[TASK] Ba2MgGa3Al4 intermetallic in P-4m2, point defect V_Ga^0 (5-fold site), supercell size: 30 atoms: average DOS within approximately ±0.4 eV of the Fermi level = 0.296 states/eV per atom
[HSEsol] CdSnAsSb in Cc, (010) facet, thickness t = 13.4 Å: computed smallest direct gap = 0.951 eV
[PBEsol] ZrTaTiWC4 in Cm: polycrystalline longitudinal sound velocity = 7.436 km s⁻¹, polycrystalline shear wave velocity = 4.446 km s⁻¹, Debye temperature from elastic constants = 661.2 K
[WC] lanthanum iron aluminum oxide (La2FeAlO6) in I4/m, (100) facet, thickness t = 10.8 Å (remark: not the ground state): magnetization M = 0.50 Bohr magnetons per atom
[r2SCAN] Ca2GaAl2 intermetallic in C2/m, (010) facet, thickness t = 4.5 Å: average DOS within approximately ±0.2 eV of the Fermi level = 0.514 states/eV per atom
[HSE06] HfNbIn in I4mm, (110) surface, 22.6 Å film: work function Φ = 4.50 eV
[PBEsol] gold silver germanide (Au6Ag5Ge) in Immm: min. optical phonon freq. at Γ (imag. as negative) = 44.77 cm-1
[r2SCAN] HfTaMn2 intermetallic in P4/mmm, point defect Sc_Hf, site fraction 1/8 (remark: doubtful): M_tot per cell = 5.162 Bohr magnetons
[HSE06] KBiSe2 in R3m, (11-20) surface, 4.2 Å film: average nearest-neighbor distance = 2.780 Å, distance between the top and bottom atomic planes of the slab = 2.090 Å, shortest interatomic distance = 2.630 Å
[HSE06] RbTlAu2I4 in I222, (001) surface, 4.3 Å film: surface formation energy = 0.04 J m⁻²
[HSE06] In2Se (indium(I) selenide) in P63/mmc, (0001) facet, thickness t = 5.6 Å: computed smallest direct gap = 1.532 eV
[HSE06] chalcopyrite copper indium sulfide: computed largest spacing between adjacent energy levels near the Fermi level = 1.290 eV, computed E_LUMO − E_HOMO = 1.290 eV; vs measured: band gap 1.5 eV (optical absorption and thermoreflectance)
[PET-OMat-S (machine-learned potential)] yttrium lutetium silicide (Y3LuSi4) in Cm: bulk modulus B = 88 GPa
[PBEsol] CaLa3Pt2 intermetallic in Pmc21, (110) facet, thickness t = 8.6 Å: work function Φ = 2.63 eV
[LDA] Sr2Ca2SbBiO in I4mm, (100) facet, thickness t = 9.5 Å: electron affinity = 1.94 eV
[PBEsol] Mg3AuAg2, (101) film, about 9 Å thick ({310} on the underlying cubic axes), with Cd for the outermost Ag: work function Φ = 3.71 eV
[r2SCAN] Fe3Ga2SiGe3 in Cmcm: ρ = 7.730 g/cm3, average nearest-neighbor distance = 2.411 Å, length of lattice vector a = 3.670 Å, cell length b = 12.43 Å, cell parameter along the c axis = 10.42 Å, average distance between Si and its 7 nearest neighbours = 2.422 Å
[optB88-vdW] LaTe2S in Cmcm, isolated sheet, 1-layer: formation energy = -1.34 eV/atom
[AM05] Sr4Ag3AuBi4 in P-43m: polycrystalline shear wave velocity = 1.617 km s⁻¹, Debye temperature from elastic constants = 173.1 K
[PBEsol] zirconium gallium selenide (Zr3GaSe) in Cmcm: formation energy = -0.78 eV/atom
[PET-OMat-S (machine-learned potential)] Ti2Fe2Co7Au in Cm, close pair: energy change ΔE on forming the pair from isolated defects = 0.045 eV
[r2SCAN] MnNi3 in P63/mmc: formation energy = -0.18 eV/atom
[r2SCAN] calcium rhodium nickel boride (Ca2Rh4NiB4) in Fmmm, point defect Cu_Rh (site 1 of 2), site fraction 1/12: average DOS within approximately ±0.4 eV of the Fermi level = 0.208 states/eV per atom
[PET-OMat-S (machine-learned potential)] Nb2WRh3Al6 in Cmmm: Voigt–Reuss–Hill shear modulus = 75.64 GPa, VRH Young's modulus = 197.2 GPa, highest Γ-point phonon frequency of the simulation cell = 347.0 cm-1, excess enthalpy over a mechanical mixture of P4/mmm NbRhAl2 and P4/mmm WRhAl2 = 1.186 meV per atom, Poisson's ratio from the Hill-averaged bulk and shear moduli = 0.303, polycrystalline longitudinal sound velocity = 5.877 km s⁻¹